tantalum pentoxide (Pmm2, no. 25), (001) plane strained biaxially by -1% by PET-OMat-S (machine-learned potential) => volume 12.6 Å³/atom [lab value: unstrained Ta2O5 (Pmmm): volume = 12.73 Å³/atom (diffraction)]
MnGe3Te4 (Cmmm, no. 65) by MACE-MPA-0 (machine-learned potential) => volume 26.6 Å³/atom
CaAl2ZrO6 (R32) by r²SCAN => density 4.755 g/cm³, mean distance to the nearest neighbour 1.933 Å, lattice constant a 5.207 Å, lattice constant c 12.55 Å, mean distance from the Ca site to its 12 nearest neighbours 2.618 Å
cesium magnesium bromide (P63/mmc, no. 194) by LDA => calculated smallest direct gap 3.906 eV
TiHfSr2O6 (Amm2, no. 38) by PBE (remark: doubtful) => hole mass (harmonic mean over directions) 1.326 m_e
NbBiBa2O6 (P4/mmm, no. 123), at a pressure of 2 GPa by PBEsol => density of states within about 0.2 eV of the Fermi level 0.132 states/eV per atom
PdPtSi2 (Pmc21, no. 26), +3.6% (010) biaxial strain, out-of-plane dimension fixed by PBE => mean distance to the nearest neighbour 2.472 Å, shortest distance from Pd to its first shell of neighbours 2.498 Å, longest distance from Pd to its first shell of neighbours 3.013 Å
TiZrCrN3 (P3m1) by MACE-MPA-0 (machine-learned potential) => volume 10.0 Å³/atom